DFT results

We ran N12-SX on Al4N3P (space group #215) (+1.5% biaxial strain parallel to (001)) and found that its calculated smallest direct gap is 0.602 eV.
We ran WC on LaTiPt2Al (space group I-4m2) (on the lattice of SrTiPt2Al) and found that its calculated band gap is 0.00 eV.
When ordered Mg0.5Cd0.25Zn0.25S (space group #38) is calculated with DFT-PBEsol, the static dielectric constant is 8.0.
When HfCu2 (space group #191) is calculated with DFT-r2SCAN, the volume is 14.8 Å³ per atom.
We ran PET-OMat-S (machine-learned potential) on ordered Cs0.5Rb0.5ZnSb (space group #164) and found that its elastic constant C44 is 9.75 GPa, its Poisson's ratio (Hill average) is 0.208, its longitudinal speed of sound in a polycrystal is 3.141 km/s, its transverse speed of sound in a polycrystal is 1.906 km/s and its elastic Debye temperature is 189.5 K.
We ran MACE-MPA-0 (machine-learned potential) on SrCaCdAsSb (space group #36) (+1% axial strain in the [100] direction) and found that its volume is 29.6 Å³ per atom.
When CdIn4P4Se (space group #160) (applied [1-100]–[11-20] shear of +3.6%) is calculated with DFT-HSE06, the mean distance to the nearest neighbour is 2.546 Å, the shortest distance from P to its first shell of neighbours is 2.516 Å and the longest distance from P to its first shell of neighbours is 2.577 Å.
We ran WC on Mg2PdO4 (space group #65) and found that its volume is 11.1 Å³ per atom.
We ran DFT-r2SCAN on RhAg4 (space group #87) ([001] axis strained by +2.4%, remaining dimensions unchanged) (remark: without LO-TO splitting) and found that its highest zone-center phonon frequency is 163 cm⁻¹.
When hafnium dioxide (space group #62) is calculated with DFT-PBEsol (remark: doubtful: two programs disagree under PBEsol), the formation energy is -3.54 eV per atom. When HfO2 (monoclinic, P21/c) is measured, the formation enthalpy is -1140 kJ/mol (298 K).
We ran DFT-r2SCAN on yttrium monoaluminate (space group #74) (-2% axial strain in the [100] direction) and found that its longest distance from Y to its first shell of neighbours is 2.337 Å and its mean transverse strain is 0.426 %.
We ran SevenNet-0 (machine-learned potential) on CuFe2IO6 (space group #146) (remark: doubtful: the cell is unstable against strain in DFT) and found that its bulk modulus is 86 GPa.
We ran PET-OMat-S (machine-learned potential) on In2AlN3 (space group #119) (-0.75% biaxial strain parallel to (001)) and found that its energy relative to the unstrained cell is 0.858 meV/atom and its mean in-plane stress, positive in tension is -1.320 GPa.
We ran PET-MAD-S 1.6 (machine-learned potential) on MgScIrPt (space group #216) and found that its bulk modulus is 149 GPa.
When Y3Rh2Ag (space group P4/mmm) (+1.5% biaxial strain in the (001) plane, other dimensions held) is calculated with PET-OMAD-S (machine-learned potential) (remark: without LO-TO splitting), the highest zone-center phonon frequency is 181 cm⁻¹.
We ran SCAN+rVV10 on L12 VPd3 (+2.4% biaxial strain parallel to (111)) (remark: not the ground state) and found that its net magnetic moment is 0.33 μB per atom.
When W2AlSb3 (space group P-4m2) is calculated with TASK, the calculated band gap is 0.00 eV.
We ran AM05 on Ca2Mg2Au4AlGa (space group C222) and found that its formation energy is -0.57 eV per atom.
We ran ωB97X on calcium trisulfide (space group #41) and found that its calculated smallest direct gap is 6.834 eV.
We ran DFT-r2SCAN on HfAu4Al3 (space group #123) and found that its formation energy is -0.40 eV per atom.
When LuTaS4 (space group C2/c) (+1% uniaxial strain along [001]) is calculated with PET-MAD-S 1.6 (machine-learned potential), the energy relative to the unstrained cell is 0.846 meV/atom and the uniaxial stress, positive in tension is 1.290 GPa.
When Hf3Te2 (space group #139) is calculated with HSE06+D3(BJ), the density of states within about 0.2 eV of the Fermi level is 0.299 states/eV per atom.
We ran PET-OMat-S (machine-learned potential) on caesium lead bromide (space group #63) and found that its volume is 40.7 Å³ per atom. When CsPbBr3 (Pnma) is measured, the volume is 39.66 Å³/atom (293 K, diffraction).
When Ni2Pt2Al (space group #12) is calculated with DFT-PBEsol, the volume is 12.9 Å³ per atom.
When ordered LiTa0.5Nb0.5O3 (space group #44) is calculated with DFT-r2SCAN, the volume is 12.4 Å³ per atom.
We ran rev-vdW-DF2 on tetragonal yttrium sulfofluoride and found that its volume is 16.1 Å³ per atom. In the lab, YSF (P63/mmc) shows a volume of 19.75 Å³/atom (diffraction).
We ran mBEEF on Ti2MoAu (space group #123) and found that its volume is 16.0 Å³ per atom.
When ZrCu2Ga2 (space group #139) is calculated with DFT-PBEsol, the density of states within about 0.2 eV of the Fermi level is 0.435 states/eV per atom, the shear modulus (Hill average) is 47.62 GPa, the Young's modulus (Hill average) is 127.8 GPa, the elastic constant C11 is 166.3 GPa, the elastic constant C12 is 113.4 GPa and the elastic constant C13 is 116.2 GPa.
When ordered Cs0.25Rb0.25K0.5O (space group #5) is calculated with DFT-r2SCAN, the density is 3.464 g/cm³, the mean distance to the nearest neighbour is 2.114 Å, the lattice constant a is 7.061 Å, the lattice constant b is 7.272 Å, the lattice constant c is 6.784 Å and the β of the conventional cell is 97.06 °.
When Co3Si (space group #194) (-1.2% axial strain in the [0001] direction) is calculated with GFN1-xTB (tight binding), the energy relative to the unstrained cell is 1.213 meV/atom and the uniaxial stress, positive in tension is -3.795 GPa.
When BeZn3Te4 (space group #160) is calculated with DFT-PBEsol, the lowest optical phonon at the zone centre (negative if imaginary) is 35.76 cm⁻¹, the mean electronic relative permittivity is 8.608, the long-wavelength refractive index (mean over directions) is 2.934 and the birefringence (extraordinary less ordinary index) is 0.011.
When ZnMoN2 (space group #186) (+3% biaxial strain parallel to (10-10)) is calculated with DFT-r2SCAN, the lowest optical phonon at the zone centre (negative if imaginary) is 58.06 cm⁻¹.